Ba2SbBr (R-3m) | DFT-PBEsol (remark: doubtful) | average ε∞ 7.355 | directionally averaged long-wavelength refractive index 2.712
TiIr2Al5 (I4/mmm) | MACE-MPA-0 (machine-learned potential) | softest optical mode frequency at q = 0 (negative if unstable) 91.00 cm-1
BaIr (R-3m) | OFR2 | cell volume per atom 36.5 A^3/atom
NaLiRaSnS4 (I-4) | TASK (remark: doubtful) | hole eff. mass (directional harmonic avg.) 1.666 m₀
RuAs4 (C2221) | DFT-r2SCAN | hole eff. mass (directional harmonic avg.) 0.489 m₀
ordered In0.125Ga0.875Se0.875S0.125 (P3m1), +1% (0001) biaxial strain | PBEsol+D3(BJ) | computed minimum vertical band gap 0.650 eV
Ti2W2C3 (R-3m) | r2SCAN+D3(BJ) | mean density of states in a window of roughly ±0.2 eV centred on EF 0.482 states/eV per atom
chalcostibite CuSbS2 (Pnma) | r2SCAN+D3(BJ) | strong-absorption edge at α = 10 × 10⁴ cm⁻¹ 1.773 eV | reflectivity at 589 nm 44.95 % | refractive index at 589 nm 4.579 | k (589 nm) 1.465 | refractive index at 193 nm 1.754 | k (193 nm) 2.053
CaLaIrZn (Amm2), -1.5% uniaxial strain parallel to [001] | DFT-PBEsol | mean density of states in a window of roughly ±0.2 eV centred on EF 0.680 states/eV per atom | mean magnitude of the group velocity on the Fermi surface 3.569 10⁵ m/s | E_strained − E_unstrained 0.946 meV atom⁻¹ | uniaxial tensile stress (negative in compression) -0.977 GPa
PbZnOTe (P63mc) | DD-r2SCANH | computed minimum vertical band gap 2.769 eV
6H-Ba4Ta2O9 (P63/m), at a pressure of 12 GPa | MACE-MPA-0+D3(BJ) (machine-learned potential) | cell volume per atom 16.0 A^3/atom; vs experiment: Ba4Ta2O9 (P63/m) at ambient pressure: volume = 17.83 Å³/atom (diffraction)
ScPt2Ge (Cmcm) | HSE03 | mean density of states in a window of roughly ±0.2 eV centred on EF 0.216 states/eV per atom
Sc3Au2Ag (P4/mmm) | r2SCAN+rVV10 | computed band gap 0.00 eV
NbSi2O6 (P-31m), +1.5% uniaxial strain parallel to [0001] | DFT-PBEsol | mean density of states in a window of roughly ±0.2 eV centred on EF 0.600 states/eV per atom | E_strained − E_unstrained 1.952 meV atom⁻¹ | uniaxial tensile stress (negative in compression) 4.667 GPa
Pt5Ni2 (I4/mmm), +1% uniaxial strain parallel to [110] | DFT-r2SCAN | magnetic moment per atom 0.45 Bohr magnetons per atom
Ru2Ge (P63/mmc) | DFT-r2SCAN | cell volume per atom 14.0 A^3/atom